Formula, Symmetry, System, Functional, Remark, Result, experiment
stishovite (silicon dioxide), P4₂/mnm, uniaxial strain ε = -2.4% along [110], PBEsol, without LO-TO splitting, top optical phonon 959 cm⁻¹, unstrained SiO2 (P42/mnm): highest zone-centre phonon = 966.2 cm⁻¹ (Raman)
ordered Ga₀.₅Al₀.₅As, P-4m2, -, LDA, -, volume 22.4 Å³ per atom, -